Simulation summary

| compound | space group | case | theory | remark | result | lab value |
|---|---|---|---|---|---|---|
| ScCl3 | Pm-3m | - | PBEsol | - | calculated direct gap Eg,dir 3.200 eV | - |
| chalcopyrite CuGaTe2 | I-42d | +0.75% strain applied along the [001] axis | RS-DDH | - | calculated direct gap Eg,dir 1.034 eV | unstrained CuGaTe2 (chalcopyrite, I-42d): band gap = 1.24 eV |
| Bi2CdSr2 | Cmc2_1 | - | HSE06 | - | calculated direct gap Eg,dir 0.458 eV | - |
| CdH6IrK | F-43m | - | PBEsol | - | calculated direct gap Eg,dir 3.330 eV | - |
| h-BN | P6_3/mmc | under 2 GPa pressure | r2SCAN+rVV10 | - | calculated direct gap Eg,dir 5.067 eV | BN (hexagonal (h-BN), P63/mmc): smallest direct gap = 6.4 eV (film, 300 K, photocurrent spectroscopy) |
| rock-salt SnTe | Fm-3m | - | r2SCAN | doubtful: the gap is so narrow that the bands may be crossed or inverted | calculated direct gap Eg,dir 0.132 eV | band gap = 0.18 eV (NaCl type, 300 K) |
| Al2As3B2P | Cm | - | r2SCAN | - | calculated direct gap Eg,dir 0.934 eV | - |
| BiOS2Sb | P4/nmm | (001) plane strained biaxially by +3%, remaining dimensions unchanged | HISS+SOC | - | calculated direct gap Eg,dir 0.693 eV | - |
| O2Zr | P4_2/nmc | - | SCAN | - | calculated direct gap Eg,dir 4.690 eV | O2Zr (tetragonal, P42/nmc): smallest direct gap = 5.87 eV (film, nanostructure, 5 nm layers in Al2O3 nanolaminate, Al2O3 absorption subtracted, optical transmission and reflection) |
| Au2CuFrSe2 | C2/m | +2% strain applied along the [010] axis | HSE06 | - | calculated direct gap Eg,dir 2.412 eV | - |
| As2Au3CsRb2 | R-3m | - | HSE06 | - | calculated direct gap Eg,dir 1.817 eV; directionally averaged hole effective mass (harmonic mean) 0.611 m_e | - |
| PtS2SeSn | C2/m | -0.75% isotropic strain within the (010) plane | EV93 | - | calculated direct gap Eg,dir 1.422 eV | - |